Calculations on the (11-20) facet of ordered Ga0.5Al0.5N (R3m, #160) (4.7 Å thick) with PBEsol yield a surface energy of 2.26 J/m².

Calculations on In4Al4P4Sb3As (R3m) with PBE yield a density of 4.290 g/cm³, a mean distance to the nearest neighbour of 2.492 Å, a lattice constant a of 8.540 Å, a lattice constant c of 20.80 Å, a mean distance from As to its 4 nearest neighbours of 2.586 Å and a mean distance from Sb to its 4 nearest neighbours of 2.700 Å.

With r2SCAN, we obtain for a 2D form of ordered Hf0.5Ti0.5Se2 an electron affinity of 5.40 eV.

Calculations on a sheet of SiC (P-6m2) (1 layer) with HSE06@PBE yield an electron affinity of 2.12 eV. Experiment gives SiC (6H, P63mc) an electron affinity of 3.8 eV.

Calculations on Hf at the Y position (HfY) (site 3 of 3) in Y3Sc2InN6 (P3m1, #156) (site fraction 1/9) with r2SCAN yield a lattice constant a of 3.337 Å, a lattice constant c of 16.21 Å, a mean distance from the doped site to its 6 nearest neighbours of 2.248 Å and a change in volume per atom of -1.311 %.

With PBEsol, we obtain for a neutral W vacancy defect (VW) in W2MoCrN4 (P-3m1, #164) (simulation box of 32 atoms) (remark: doubtful) a density of states within about 0.4 eV of the Fermi level of 0.446 states/eV per atom, a spin polarisation near the Fermi level of 4.01 % and a largest spin moment on one atom of 1.655 μB.

Calculations on a neutral O interstitial (O_i) in CuIn2O4 (Fd-3m, #227) (simulation box of 28 atoms) with LDA (remark: doubtful) yield a density of states within about 0.4 eV of the Fermi level of 0.456 states/eV per atom and a spin polarisation near the Fermi level of -36.40 %.

Calculations on Ga at the Sn position (GaSn) in a sheet of ZrSnSe4 (site fraction 1/6) with PBEsol yield a work function of 5.95 eV.

With PBEsol, we obtain for ordered Cd0.25Zn0.75O (Amm2, #38) (remark: doubtful: the gap is so narrow that the bands may be inverted) a hole mass (harmonic mean over directions) of 0.188 m_e.

Calculations on InGaS3 (Cm, #8) with PBE+D3 yield a mean electron mass of 0.21 electron masses.

With LDA, we obtain for the (11-20) facet of GaAlNP (P3m1, #156) (8.7 Å thick) an ionization potential of 5.15 eV.

With r²SCAN+rVV10, we obtain for the (111) facet of YSn3 (Pm-3m, #221) (8.0 Å thick) (remark: doubtful: it includes the strain energy of another functional's geometry) a surface energy of 0.53 J/m².

Calculations on CuAu-ordered Al0.5Ga0.5As with HSE06 (remark: doubtful: it includes the strain energy of another functional's geometry) yield an energy of mixing from GaAs and AlAs in the F-43m structure of 2.659 meV/atom.

With r2SCAN, we obtain for K6Au2Si5Ge3 (Pm) a mean distance from Ge to its 4 nearest neighbours of 2.567 Å and a mean distance from Si to its 4 nearest neighbours of 2.492 Å.

Calculations on D019 ZrNi3 (P6_3/mmc, #194) with AM05 yield a density of states within about 0.4 eV of the Fermi level of 0.355 states/eV per atom.

With HSE06@PBE, we obtain for a neutral O vacancy defect (VO) (site 2 of 4) in LaYTa2O8 (P2, #3) (simulation box of 24 atoms) a calculated widest gap near the Fermi level of 3.492 eV and a calculated gap between filled and empty levels of 2.112 eV.

Calculations on the (11-20) facet of Y2CH2 (P-3m1, #164) (3.6 Å thick) with revPBE yield a calculated smallest direct gap of 1.020 eV.

Calculations on the (11-20) surface of Zn2AsBr (R3m) (8.1 Å film) with r²SCAN+rVV10 yield an ionization potential of 5.52 eV.

Calculations on the (10-10) facet of ordered Ge0.75Si0.25 (P6_3mc, #186) (H-passivated thin film, t = 10.3 Å) with PBE (remark: doubtful: it includes the strain energy of another functional's geometry) yield a surface energy relative to the bulk and H2 molecules of 0.272 J/m².

Calculations on a neutral Lu interstitial (Lu_i) in fluorite-type lutetium dihydride (Fm-3m, #225) (supercell size: 24 atoms, chemical potential limit: Lu-rich) with LDA (remark: doubtful: it includes the strain energy of another functional's geometry) yield a defect formation energy of 5.39 eV.

Calculations on the (111) surface of diamond cubic Si (Fd-3m) (6.3 Å film, hydrogen-capped) with TPSS (remark: doubtful: it includes the strain energy of another functional's geometry) yield a surface energy relative to the bulk and H2 molecules of 0.027 J/m².

With PBEsol, we obtain for As at the O position (AsO) (site 1 of 3) in Ta2O5 (tantalum pentoxide) (Pbam, #55) (site fraction 1/20) a net spin moment of the cell of 1.003 μB and a largest spin moment on one atom of 0.372 μB.

With PET-MAD-S 1.6 (machine-learned potential), we obtain for ZrTiSi2 (Pmn21) a volume of 16.3 Å³ per atom.

With r2SCAN, we obtain for the (010) facet of ordered PtGe0.5Si0.5 (P2_1/m, #11) (7.3 Å thick) a density of states within about 0.2 eV of the Fermi level of 0.349 states/eV per atom.

With PET-MAD-S 1.6 (machine-learned potential), we obtain for AgCu2Sn (Pmmn, #59) a bulk modulus of 100 GPa.

With MACE-MPA-0 (machine-learned potential), we obtain for TiRhCoAl (P4mm) a shear modulus (Hill average) of 76.79 GPa, a Young's modulus (Hill average) of 203.0 GPa, an elastic constant C11 of 256.6 GPa, an elastic constant C12 of 170.7 GPa, an elastic constant C13 of 143.2 GPa and an elastic constant C33 of 281.1 GPa.

Calculations on BN (F-43m) with r2SCAN yield a volume of 5.9 Å³ per atom. In experiments on it, the volume is 5.91 Å³/atom (diffraction).

With PBE+D3(BJ), we obtain for BiSb3Se4Te2 (Pm, #6) (remark: without LO-TO splitting) a top optical phonon of 187 cm⁻¹.

Calculations on ordered Hf0.5Ti0.5NCl (Pmm2, #25) with PBE+D3(BJ) (remark: doubtful) yield a hole mass (harmonic mean over directions) of 0.418 m_e.

With PBE, we obtain for the (10-10) facet of MnBi (manganese bismuth) (P6_3/mmc, #194) (14.9 Å thick) a mean distance to the nearest neighbour of 2.831 Å, a distance between the film's outermost nuclei of 13.67 Å and a shortest distance between two atoms of 2.755 Å.

With rSCAN, we obtain for the (100) facet of ordered Ge0.25Si0.75 (Fmm2, #42) (H-passivated thin film, t = 11.7 Å) a calculated band gap of 1.03 eV.

Calculations on Al at the Si position (AlSi) in chalcopyrite magnesium silicon nitride (I-42d, #122) (Al doping level: 12.5%) with r2SCAN yield a largest spin moment on one atom of 0.083 μB.